* NdCoSi (P4/nmm): r2SCAN (remark: 4f moments left out) net magnetic moment μ 0.00 μB/atom
* Nb3SBr4Cl3 (P3m1): HSE06 calculated E$_{g}$^dir 1.71 eV
* GaPO4 (C2221): r2SCAN average volume per atom 13.9 A^3/atom [observed: volume = 13.89 Å³/atom (diffraction)]
* YNb3O9 (Pmc21): TASK calculated band-gap energy 3.70 eV
* AgZnGaTe3 (C2221): r2SCAN E$_{form}$ -0.41 eV per atom
* TiGeO4 (I41md): r2SCAN (remark: without LO-TO splitting) ω$_{max}$(Γ) 831 1/cm
* In$_{5}$As$_{3}$S$_{3}$ (Cm), temperature: 300: r2SCAN lattice thermal conductivity along the c axis at room temperature (BTE, r2SCAN) 7.47 W/(m·K), relative increase in r²SCAN κ$_{lat}$ at room temperature on removing phonon-isotope scattering 0.12 %
* SrGeOSe2 (P212121), (103) surface: r²SCAN+rVV10 surface energy per unit area 0.62 J m-2